1. TiHf₂Se₆ (No. 12): LDA (remark: doubtful: it includes the strain energy of another functional's geometry) E_f -1.27 eV per atom
2. W₂MoHfSi₄ (No. 47): GGA-PBEsol E_f -0.09 eV per atom
3. CuRbGeF₆ (No. 149): r²SCAN average electron effective mass 0.65 m_0
4. AlNiLa₂O₆ (No. 148): MACE-MPA-0 (machine-learned potential) (remark: without LO-TO splitting) highest-frequency Γ mode without LO–TO splitting 543 cm⁻¹
5. AlMo₂Ti₃ (No. 123): GGA-PBEsol (remark: without LO-TO splitting) highest-frequency Γ mode without LO–TO splitting 317 cm⁻¹
6. In₂Ca₂SrAs₄ (No. 2), P-1 site ordering: r²SCAN (remark: doubtful: it includes the strain energy of another functional's geometry) E_f -0.98 eV per atom
7. NaCl-type HgSe: GGA-PBEsol mean atomic volume 22.8 Å^3/atom [expt.: HgSe (F-43m): volume 28.15 Å³/atom (diffraction)]
8. Y2FeNiGe4 (Amm2): HISS calculated bandgap 0.00 eV
9. TaCu₃S₃Te (No. 160): GGA-PBEsol calculated minimum vertical band gap 2.064 eV
10. Pb₅S₂SeTe₂ (No. 107), at 2 GPa: r²SCAN mean atomic volume 29.7 Å^3/atom
11. PbCo₂Mn₄Si (No. 115): GGA-PBEsol (remark: doubtful) mean atomic volume 12.3 Å^3/atom
12. C₄H₅F₂NO₂ (No. 14), at 3 GPa: HSE06+D3(BJ) calculated minimum vertical band gap 7.230 eV
13. NaCsBr₂ (No. 129): PET-OMAD-S (machine-learned potential) lowest Γ-point phonon frequency excluding acoustic modes (imaginary reported as negative) 22.10 cm⁻¹
14. CdAlH5 (Immm): HSE06 E_f 0.14 eV per atom
15. Cd₅TiSc₄ (No. 123), +1% (110) biaxial strain, out-of-plane dimension fixed: r²SCAN magnetic moment 0.15 μ_B/atom
16. SnSeS (No. 127): r²SCAN ρ 5.247 g cm⁻³, nearest-neighbor distance averaged over all atoms 2.510 Å, lattice parameter a 6.264 Å, c 7.413 Å, mean distance d_avg of the 8 nearest atoms from the Sn site 3.092 Å